## Sc₂NSe (#166)
r²SCAN results
resistivity times mean free path along worst axis: 41.1 ×10⁻¹⁶ Ω m²

## SrNi₂Rh (#160)
r²SCAN results
resistivity times mean free path along worst axis: 83.7 ×10⁻¹⁶ Ω m²
spin polarisation of current: 72 %

## Sr2Tc2Si2C (C2/m)
r²SCAN results
energy of formation: -0.44 eV/atom

## C₉H₁₀AgNO₃ (#4)
r²SCAN+rVV10 results
volume: 9.4 Å³/atom
lab value: volume = 9.87 Å³/atom (296 K, diffraction)

## SrCa2Zn4 (Immm)
r²SCAN results
elastic constant (C44): 12.0 GPa
elastic constant (C55): 17.6 GPa
elastic constant (C66): 22.6 GPa

## Co₃Rh₃Pt₂ (#47)
r²SCAN results
energy of formation: -0.05 eV/atom

## La₂MnRh₂ (#71)
r²SCAN results
elastic constant (C44): 10.6 GPa
elastic constant (C55): 7.0 GPa
elastic constant (C66): 13.2 GPa

## Ba₃BiSn₂O₉ (#164)
r²SCAN results
states at the Fermi level per eV per atom of its element (Ba 5d): 0.001
states at the Fermi level per eV per atom of its element (Bi 6s): 0.32
states at the Fermi level per eV per atom of its element (Bi 6p): 0.007
states at the Fermi level per eV per atom of its element (Sn 5s): 0.027
states at the Fermi level per eV per atom of its element (Sn 5p): 0.027
states at the Fermi level per eV per atom of its element (O 2p): 0.080